Simulation summary

Q: What does r2SCAN give for HgP [Pa-3] (temperature: 300)?
A: The r2SCAN-BTE phonon thermal conductivity at room temperature, maximised over all directions is 1.48 W/m·K, the isotropic average of the lattice thermal conductivity tensor at room temperature without isotopic disorder (phonon Boltzmann equation, r2SCAN meta-GGA) is 1.48 W/m·K, the 4ph scattering rate Γ_4ph normalised by the total rate for heat-carrying modes at room temperature (BTE with r2SCAN force constants) is 12.3 %, the mean free path above which phonons carry half of the heat at room temperature (Boltzmann transport, r²SCAN) is 45.8 nm, the r2SCAN phonon thermal conductivity in the a direction at room temperature from Boltzmann transport theory is 1.48 W/m·K and the lattice thermal conductivity along the b axis at room temperature (BTE, r2SCAN) is 1.48 W/m·K.

Q: What does r2SCAN give for ZrHf2N4 [Cmcm]?
A: The r2SCAN-BTE phonon thermal conductivity at room temperature, maximised over all directions is 19.64 W/m·K.

Task: estimate the r²SCAN+rVV10 result for InZnON [Pca2_1].
Answer: r2SCAN-BTE phonon thermal conductivity at room temperature, maximised over all directions 29.38 W/m·K

Task: estimate the r²SCAN+rVV10 result for ordered MgSe0.75S0.25 [R3m].
Answer: r2SCAN-BTE phonon thermal conductivity at room temperature, maximised over all directions 18.15 W/m·K and gain in phonon thermal conductivity at room temperature on removing isotope scattering (r2SCAN with a dispersion correction) 6.9 %

Task: estimate the r2SCAN result for ordered AgGa0.5Al0.5O2 [P-3m1].
Answer: r2SCAN-BTE phonon thermal conductivity at room temperature, maximised over all directions 27.91 W/m·K and r2SCAN isotope effect P = (κ_pure − κ_nat)/κ_nat on the lattice thermal conductivity at room temperature 1.71 %

When Ga2ZnO4 (Fd-3m) is measured, the thermal conductivity is 22.1 W/(m K) (single crystal, 295 K, laser flash diffusivity).
Q: What does r2SCAN give for Ga2ZnO4 spinel (temperature: 300)?
A: The r2SCAN-BTE phonon thermal conductivity at room temperature, maximised over all directions is 23.68 W/m·K, the isotropic average of the lattice thermal conductivity tensor at room temperature without isotopic disorder (phonon Boltzmann equation, r2SCAN meta-GGA) is 24.14 W/m·K, the 4ph scattering rate Γ_4ph normalised by the total rate for heat-carrying modes at room temperature (BTE with r2SCAN force constants) is 4.3 %, the mean free path above which phonons carry half of the heat at room temperature (Boltzmann transport, r²SCAN) is 181.5 nm, the r2SCAN phonon thermal conductivity in the a direction at room temperature from Boltzmann transport theory is 23.68 W/m·K and the lattice thermal conductivity along the b axis at room temperature (BTE, r2SCAN) is 23.68 W/m·K.

Q: What does r2SCAN give for BaBS3 [P1]?
A: The r2SCAN-BTE phonon thermal conductivity at room temperature, maximised over all directions is 0.72 W/m·K.

Q: What does r2SCAN give for ordered Ba0.8Sr0.2O [R-3m] (temperature: 300)?
A: The r2SCAN-BTE phonon thermal conductivity at room temperature, maximised over all directions is 2.59 W/m·K, the isotropic average of the lattice thermal conductivity tensor at room temperature without isotopic disorder (phonon Boltzmann equation, r2SCAN meta-GGA) is 2.56 W/m·K, the 4ph scattering rate Γ_4ph normalised by the total rate for heat-carrying modes at room temperature (BTE with r2SCAN force constants) is 15.8 %, the mean free path above which phonons carry half of the heat at room temperature (Boltzmann transport, r²SCAN) is 4.5 nm, the r2SCAN phonon thermal conductivity in the a direction at room temperature from Boltzmann transport theory is 2.59 W/m·K and the lattice thermal conductivity along the b axis at room temperature (BTE, r2SCAN) is 2.59 W/m·K.

Q: What does r2SCAN give for Pb2PtO4 [P42/mbc]?
A: The r2SCAN-BTE phonon thermal conductivity at room temperature, maximised over all directions is 3.83 W/m·K.

Task: estimate the r²SCAN+rVV10 result for Bi2AsS2 [C2/m].
Answer: r2SCAN-BTE phonon thermal conductivity at room temperature, maximised over all directions 3.49 W/m·K

Task: estimate the r2SCAN result for orthorhombic BaSi2.
Answer: r2SCAN-BTE phonon thermal conductivity at room temperature, maximised over all directions 1.59 W/m·K

Q: What does r2SCAN give for Mg6SiO8 [Fm-3m]?
A: The r2SCAN-BTE phonon thermal conductivity at room temperature, maximised over all directions is 16.98 W/m·K and the κL/κL,bulk for a grain size of 50 nm (r2SCAN, 300 K) is 53.6 %.

Task: estimate the r2SCAN result for dolomite-type BaTi(BO3)2 [R-3].
Answer: r2SCAN-BTE phonon thermal conductivity at room temperature, maximised over all directions 3.39 W/m·K

Task: estimate the r2SCAN result for Zn2Na2O3 [P4_32_12].
Answer: r2SCAN-BTE phonon thermal conductivity at room temperature, maximised over all directions 3.71 W/m·K

Task: estimate the r²SCAN+rVV10 result for CuIn2AsTe2 [I-4m2].
Answer: r2SCAN-BTE phonon thermal conductivity at room temperature, maximised over all directions 9.74 W/m·K

Task: estimate the r2SCAN result for marcasite-type RuAs2.
Answer: r2SCAN-BTE phonon thermal conductivity at room temperature, maximised over all directions 36.75 W/m·K

Task: estimate the r2SCAN result for Ra4ZrO6 [R-3c].
Answer: r2SCAN-BTE phonon thermal conductivity at room temperature, maximised over all directions 2.15 W/m·K

Q: What does r²SCAN+rVV10 give for AlMg2AgS4 [Pmn2_1] (temperature: 300)?
A: The r2SCAN-BTE phonon thermal conductivity at room temperature, maximised over all directions is 2.83 W/m·K, the isotropic average of the lattice thermal conductivity tensor at room temperature without isotopic disorder (phonon Boltzmann equation, r2SCAN meta-GGA) is 2.78 W/m·K, the 4ph scattering rate Γ_4ph normalised by the total rate for heat-carrying modes at room temperature (BTE with r2SCAN force constants) is 19.4 %, the mean free path above which phonons carry half of the heat at room temperature (Boltzmann transport, r²SCAN) is 79.5 nm, the r2SCAN phonon thermal conductivity in the a direction at room temperature from Boltzmann transport theory is 2.83 W/m·K and the lattice thermal conductivity along the b axis at room temperature (BTE, r2SCAN) is 2.63 W/m·K.

Task: estimate the r2SCAN result for CuBeGaSe3 [I-42d] (temperature: 300).
Answer: r2SCAN-BTE phonon thermal conductivity at room temperature, maximised over all directions 9.72 W/m·K, isotropic average of the lattice thermal conductivity tensor at room temperature without isotopic disorder (phonon Boltzmann equation, r2SCAN meta-GGA) 9.09 W/m·K, 4ph scattering rate Γ_4ph normalised by the total rate for heat-carrying modes at room temperature (BTE with r2SCAN force constants) 9.2 %, mean free path above which phonons carry half of the heat at room temperature (Boltzmann transport, r²SCAN) 218.8 nm, r2SCAN phonon thermal conductivity in the a direction at room temperature from Boltzmann transport theory 9.72 W/m·K and lattice thermal conductivity along the b axis at room temperature (BTE, r2SCAN) 9.72 W/m·K

Q: What does r2SCAN give for In2GeS [I-42d]?
A: The r2SCAN-BTE phonon thermal conductivity at room temperature, maximised over all directions is 8.15 W/m·K.

Task: estimate the r²SCAN+rVV10 result for ordered CuTe0.5Se1.5 [Cc].
Answer: r2SCAN-BTE phonon thermal conductivity at room temperature, maximised over all directions 1.15 W/m·K

Task: estimate the r²SCAN+rVV10 result for Ba4SbAsO [I4mm].
Answer: r2SCAN-BTE phonon thermal conductivity at room temperature, maximised over all directions 0.92 W/m·K

Task: estimate the r2SCAN result for PdSrTeO6 [P312].
Answer: r2SCAN-BTE phonon thermal conductivity at room temperature, maximised over all directions 12.47 W/m·K

Task: estimate the r2SCAN result for CuInSiSe4 [I-4].
Answer: r2SCAN-BTE phonon thermal conductivity at room temperature, maximised over all directions 6.28 W/m·K

Q: What does r2SCAN give for SrCa4(PO4)3F [P63]?
A: The r2SCAN-BTE phonon thermal conductivity at room temperature, maximised over all directions is 1.66 W/m·K.

Q: What does r2SCAN give for SnZnLi2Se4 [Pc]?
A: The r2SCAN-BTE phonon thermal conductivity at room temperature, maximised over all directions is 5.56 W/m·K.

Task: estimate the r2SCAN result for ordered Mg0.75Hg0.25S [Pmn2_1] (temperature: 300).
Answer: r2SCAN-BTE phonon thermal conductivity at room temperature, maximised over all directions 4.21 W/m·K, isotropic average of the lattice thermal conductivity tensor at room temperature without isotopic disorder (phonon Boltzmann equation, r2SCAN meta-GGA) 4.01 W/m·K, 4ph scattering rate Γ_4ph normalised by the total rate for heat-carrying modes at room temperature (BTE with r2SCAN force constants) 20.5 %, mean free path above which phonons carry half of the heat at room temperature (Boltzmann transport, r²SCAN) 24.9 nm, r2SCAN phonon thermal conductivity in the a direction at room temperature from Boltzmann transport theory 4.19 W/m·K and lattice thermal conductivity along the b axis at room temperature (BTE, r2SCAN) 3.37 W/m·K

Q: What does r2SCAN give for AlCuSeS [Cc]?
A: The r2SCAN-BTE phonon thermal conductivity at room temperature, maximised over all directions is 6.46 W/m·K.

Q: What does r2SCAN give for Nb3AgO8 [Ibam]?
A: The r2SCAN-BTE phonon thermal conductivity at room temperature, maximised over all directions is 2.37 W/m·K.

Task: estimate the r²SCAN+rVV10 result for ZnAg2SiTe4 [I-42m].
Answer: r2SCAN-BTE phonon thermal conductivity at room temperature, maximised over all directions 1.38 W/m·K

Q: What does r2SCAN give for Sn2TiO6 [P4_2/mnm]?
A: The r2SCAN-BTE phonon thermal conductivity at room temperature, maximised over all directions is 21.08 W/m·K.

Task: estimate the r²SCAN+rVV10 result for chalcopyrite BeSiAs2.
Answer: r2SCAN-BTE phonon thermal conductivity at room temperature, maximised over all directions 128.89 W/m·K and gain in phonon thermal conductivity at room temperature on removing isotope scattering (r2SCAN with a dispersion correction) 0.94 %